We ran DFT-r2SCAN on the ilmenite-type zinc metagermanate (11-20) surface (t_film = 10.0 Å) (remark: doubtful: the cells may differ in a second way, such as a distortion that only some of them made, so their differences needn't come from the stated change) and found that its electron affinity is 5.06 eV.

We ran DFT-PBEsol on LaNi2Ge2 in I4/mmm and found that its volume is 16.9 Å³/atom.

We ran DFT (LDA) on the hexagonal lanthanum sesquioxide (0001) surface in P-3m1 (t_film = 12.1 Å) and found that its ionization potential is 5.81 eV.

When LiZn in Cmmm is calculated with WC (remark: doubtful: it includes the strain energy of another functional's geometry), the energy of mixing from Li and Zn in the P63/mmc structure is -189.5 meV/atom.

We ran DFT-PBEsol on As substituting for Si in NiSi2 in Fm-3m (1 in 16) (remark: doubtful: it includes the strain energy of another functional's geometry) and found that its substitution energy is 0.86 eV.

When the SnGeSeTe (11-20) surface in R3m (t_film = 6.4 Å) is calculated with DFT-PBE, the surface energy is 0.31 J/m2.

When a Bi substitutional on Mg (site 1 of 2) in Mg2GeSiN4 in P2_1 (site fraction 1/8) is calculated with DFT-r2SCAN (remark: doubtful), the largest spin moment on one atom is 0.118 μB.

We ran DFT-PBE on Mg2SnZn3S3Se3 in P31m and found that its formation energy is -0.77 eV/atom.

When C substituting for N (site 1 of 2) in β-Si3N4 in P63/m (1 in 24) is calculated with r2SCAN+rVV10, the net spin moment of the cell is 1 μB and the largest spin moment on one atom is 0.387 μB.

We ran revTPSS on the ordered CdSe0.5Te0.5 (11-20) surface in R3m (t_film = 8.9 Å) (remark: doubtful: it includes the strain energy of another functional's geometry) and found that its surface energy is 0.20 J/m2.

When a neutral Zn vacancy in Mg2CdZnO4 in Pmm2 (32-atom cell) is calculated with DFT-r2SCAN, the mean outward shift of the defect site's first shell of neighbours is 0.178 Å and the largest shift of a host atom is 0.262 Å.

When TaMoSe4 in Pmmn is calculated with DFT (LDA) (remark: doubtful), the density of states within about 0.4 eV of the Fermi level is 0.483 states/eV per atom.

We ran PBE+D3 on the Al3P2As (010) surface in Imm2 (t_film = 17.6 Å) and found that its electron affinity is 4.53 eV.

When Ag3CuAu2In2 in Pmm2 is calculated with optB88-vdW, the formation energy is 0.07 eV/atom.

When the (100) surface of MoRuN2 in Pnnm (9.9 Å film) is calculated with PET-MAD-S 1.6 (machine-learned potential), the surface energy is 1.05 J/m2.

When Ga3PSb2 in I-4m2 is calculated with DFT-PBE, the lattice constant a is 4.232 Å, the lattice constant c is 17.92 Å, the density is 5.006 g/cm³, the mean distance to the nearest neighbour is 2.563 Å and the shortest distance between two atoms is 2.478 Å.

We ran DFT-PBEsol on a Ge substitutional on Al (8-fold site) in MnNi3Al4 in P4/mmm (12.5% Ge-doped) and found that its density of states within about 0.4 eV of the Fermi level is 0.455 states/eV per atom, its spin polarisation near the Fermi level is -13.52 %, its net spin moment of the cell is 4.054 μB and its largest spin moment on one atom is 2.069 μB.

We ran DFT-PBEsol on a neutral missing Ti atom (site 1 of 2) in BST 50/50 in R3m (periodic cell with 40 atoms) and found that its mean outward shift of the defect site's first shell of neighbours is 0.111 Å and its largest shift of a host atom is 0.183 Å.

We ran optB86b-vdW on the Nb2GeS (010) surface in Imm2 (t_film = 3.5 Å) (remark: doubtful: it includes the strain energy of another functional's geometry) and found that its surface energy is 2.13 J/m2.

When an atomically thin sheet of vanadium(IV) selenide in P-3m1 (number of layers: 3) is calculated with vdW-DF, the work function is 5.36 eV. Experimentally, VSe2 (P-3m1) has a work function of 5 eV (film, 1 layer, 300 K, synchrotron photoemission).

When MoWCr2Si8 in P-1 is calculated with DFT-PBEsol, the volume is 12.5 Å³/atom.

We ran DFT-PBE on a Pd substitutional on Cu in C16 Al2Cu (site fraction 1/8) and found that its density of states within about 0.4 eV of the Fermi level is 0.356 states/eV per atom.

We ran DFT-PBE on the (11-20) surface of AlBN2 in R3m (5.7 Å film) and found that its surface energy is 0.64 J/m2.

When Tl3GaAl4 in R-3m is calculated with MACE-MPA-0 (machine-learned potential), the shear modulus (Hill average) is 6.61 GPa, the Young's modulus (Hill average) is 18.80 GPa, the elastic constant C11 is 54.53 GPa, the elastic constant C12 is 36.78 GPa, the elastic constant C13 is 34.65 GPa and the elastic constant C33 is 45.01 GPa.